DFT results

rutile-type MnF2 | r²SCAN+D4 | formation energy: -2.9 eV per atom; vs observed: formation enthalpy -189 kcal/mol (single crystal, 298 K)
ScCl3 in R-3 | PET-OMATPES (a learned potential that was trained on r²SCAN), at its own relaxed structure and not DFT's | formation energy: -2.4 eV per atom; vs observed: formation enthalpy -922 kJ/mol, or -2.39 eV/atom (298 K)
δ-SnAu in No. 194 | r²SCANh | formation energy: -0.1 eV per atom; vs observed: formation enthalpy -30.5 kJ/mol (at 273 K, by metal solution calorimetry)
CaFe2O4-type In2SrO4 | BLYP | formation energy: -2.0 eV per atom
HgSO4 in Pmn21 | DFT (PBE) | formation energy: -1.0 eV per atom; vs observed: formation enthalpy -704.17 kJ/mol (298 K)
β-MgMoO4 in C2/m | hybrid DFT (HSE06) | formation energy: -2.3 eV per atom; vs observed: formation enthalpy -1400.4 kJ/mol, or -2.419 eV/atom (monoclinic, 298 K)
B1 NaF | r²SCAN-L | formation energy: -2.8 eV per atom; vs observed: formation enthalpy -573.6 kJ/mol (villiaumite, 298 K)
CaI2 in No. 164 | revPBE (remark: it relaxed far from the starting structure) | formation energy: -1.6 eV per atom; vs observed: formation enthalpy -127.8 kcal/mol
Zn2SiO4-I | BEEF-vdW, with its ensemble's spread | formation energy: -2.1 eV per atom; vs observed: formation enthalpy -1645 kJ/mol, or -2.4352 eV/atom (willemite, 298 K)
1T-NiTe2 in No. 164 | BEEF-vdW | formation energy: -0.2 eV per atom; vs observed: formation enthalpy -21 kcal/mol (298 K)
CaAl2Si2O7(OH)2·H2O in No. 63 | vdW-DF2 | formation energy: -2.5 eV per atom; vs observed: formation enthalpy -4846.4 kJ/mol for CaAl2Si2O7(OH)2(H2O) (lawsonite, 298.15 K)
CuDyGe in No. 186 | B3LYP | formation energy: -0.7 eV per atom